formula & space group & case & theory & calculated smallest direct gap [eV] & lab value \\
\hline
InAlP2 & P-4m2 & -0.5% uniaxial strain along [001] & PBE0@PBE & 3.149 & Al0.5In0.5P (alloy, F-43m): smallest direct gap = 2.61 eV (film, 6e+17 carriers per cm³, p-type cladding layer in laser structure, photoreflectance) \\
cristobalite-type BPO4 & I-4 & -1% uniaxial strain along [110] & DFT-HSE06 & 9.417 & - \\
GaYO₃ & R3̄c & - & HSE06@PBE & 5.319 & - \\
SiO2 & C2221 & -4.5% biaxial strain in the (100) plane, other dimensions held & DFT-HSE06 & 7.618 & unstrained SiO2 (P42/mnm): optical gap = 8.75 eV (single crystal, 290 K, optical absorption threshold) \\
GeSnO₂ & P4mm & - & rev-vdW-DF2 & 1.993 & - \\
CdPbO₂ & P4mm & - & PBE0@PBE & 3.675 & - \\
Cd3ZnS4 & Pm & - & SCAN & 1.617 & - \\
MgPbO2 & P4mm & - & rev-vdW-DF2 & 2.007 & - \\